## barium monosilicide (BaSi) (space group Cmcm)
LDA results
D(E) averaged from about 0.2 eV below to about 0.2 eV above E_F: 0.353 states/eV per atom

## vanadium (V) (space group Im-3m)
LDA results
D(E) averaged from about 0.2 eV below to about 0.2 eV above E_F: 1.653 states/eV per atom
mean Fermi speed: 4.256 10⁵ m/s
VRH shear modulus G: 25.59 GPa
VRH-averaged elastic modulus E: 73.75 GPa
elastic stiffness c11: 316.8 GPa
elastic stiffness c12: 153.9 GPa
expt.: shear modulus 47 GPa (300 K), Young's modulus 127 GPa, C11 228 GPa (single crystal), C12 119 GPa (single crystal, 300 K)

## IrAl2 (space group P4/mmm), uniaxial [110] strain of +0.5%
revPBE results
D(E) averaged from about 0.2 eV below to about 0.2 eV above E_F: 0.316 states/eV per atom
mean Fermi speed: 8.591 10⁵ m/s

## Zr2SiN3 (space group P-3m1)
PBE results
remark: doubtful: the average over energy may be far from the value at the Fermi level itself, and can even change the other way
D(E) averaged from about 0.2 eV below to about 0.2 eV above E_F: 0.344 states/eV per atom

## WMoN2 (space group Pmm2)
PBE results
D(E) averaged from about 0.2 eV below to about 0.2 eV above E_F: 0.501 states/eV per atom
mean Fermi speed: 5.695 10⁵ m/s

## Li3Ag3Sn2 (space group R3m), uniaxial [1-100] strain of -0.5%
rSCAN results
D(E) averaged from about 0.2 eV below to about 0.2 eV above E_F: 0.242 states/eV per atom

## Fe5Ni3 (space group C222), +1% (001) biaxial strain
LDA results
D(E) averaged from about 0.2 eV below to about 0.2 eV above E_F: 0.836 states/eV per atom
spin polarization P close to the Fermi level: -60.67 %
largest local spin magnetic moment μ_spin: 2.694 μ_B

## rock salt titanium carbide (space group Fm-3m)
optB86b-vdW results
D(E) averaged from about 0.2 eV below to about 0.2 eV above E_F: 0.150 states/eV per atom

## InGa2N2As (space group P3m1)
PBE+D3(BJ) results
D(E) averaged from about 0.2 eV below to about 0.2 eV above E_F: 0.116 states/eV per atom

## AuAg (space group Pm-3m)
PBE+SOC results
D(E) averaged from about 0.2 eV below to about 0.2 eV above E_F: 0.290 states/eV per atom

## hcp cobalt
PBEsol results
D(E) averaged from about 0.2 eV below to about 0.2 eV above E_F: 0.829 states/eV per atom
spin polarization P close to the Fermi level: -63.70 %
VRH shear modulus G: 123.0 GPa
VRH-averaged elastic modulus E: 315.7 GPa
elastic stiffness c11: 416.7 GPa
elastic stiffness c12: 187.9 GPa
expt.: shear modulus 80 GPa (298 K), Young's modulus 207 GPa (298 K), C11 307 GPa (hexagonal, single crystal, 298 K, adiabatic), C12 165 GPa (single crystal, 300 K)

## TiPt2Se6 (space group P-3m1), uniaxial [1-100] strain of +1.2%
PBE+D3(BJ) results
D(E) averaged from about 0.2 eV below to about 0.2 eV above E_F: 0.283 states/eV per atom
energy relative to the unstrained structure: 1.069 meV per atom
uniaxial stress (tension positive): 1.387 GPa

## Pd3Hg (space group Pm-3m)
r²SCAN+rVV10 results
D(E) averaged from about 0.2 eV below to about 0.2 eV above E_F: 0.942 states/eV per atom
mean Fermi speed: 3.594 10⁵ m/s
VRH shear modulus G: 36.61 GPa
VRH-averaged elastic modulus E: 102.3 GPa
elastic stiffness c11: 189.4 GPa
elastic stiffness c12: 155.1 GPa

## copper (Cu) (space group Fm-3m)
RPBE results
D(E) averaged from about 0.2 eV below to about 0.2 eV above E_F: 0.311 states/eV per atom
mean Fermi speed: 10.79 10⁵ m/s
VRH shear modulus G: 45.52 GPa
VRH-averaged elastic modulus E: 121.5 GPa
elastic stiffness c11: 153.8 GPa
elastic stiffness c12: 106.7 GPa
expt.: shear modulus 46 GPa (298 K, annealed), Young's modulus 130 GPa (fcc, 298 K), C11 168 GPa (fcc, single crystal, 298 K), C12 121 GPa (fcc, single crystal)

## hcp magnesium (space group P63/mmc), at 6 GPa
r2SCAN results
remark: doubtful
D(E) averaged from about 0.2 eV below to about 0.2 eV above E_F: 0.302 states/eV per atom

## HfZrN2 (space group P4/nmm)
PBEsol results
D(E) averaged from about 0.2 eV below to about 0.2 eV above E_F: 0.299 states/eV per atom